Calculated properties

formula; space group; case; method; volume [Å³/atom]; measured
hexagonal GdGa₂; P6/mmm; -; PET-OMat-S (machine-learned potential); 22; volume = 21.30 Å³/atom (diffraction)
monoclinic Mg₂NbN₃; C2/c; -; r²SCAN; 12; -
La2Ag3Al; Fmmm; -; r²SCAN; 25; -
triclinic ordered Zr₀.₅Ti₁.₅B; P-1; biaxially strained by -0.75% in the (100) plane; r2SCAN+D3(BJ)-ATM; 14; -
tetragonal Fe₂PbSi; P4/mmm; -; MACE-MPA-0 (machine-learned potential); 16; -
Ti2Cr; I4/mmm; +1.5% biaxial strain in the (001) plane; MACE-MPA-0 (machine-learned potential); 15; -
rhombohedral MgPb₄Se₅; R-3m; -; HSE06; 27; -
RbAlP; C2/m; +0.8% uniaxial strain along [010]; HSE06; 26; -
YScTaNbO8; P2; -; PBEsol; 12; -
orthorhombic inverse perovskite Sr₃SiO; -; -; MACE-MPA-0+D3(BJ) (machine-learned potential); 25; volume = 25.54 Å³/atom (diffraction)
tetragonal Cu₂FeGaSe₄; I-42m; -; MACE-MPA-0 (machine-learned potential); 22; -
ZrScGa4; P6/mmm; -; HSE06; 18; -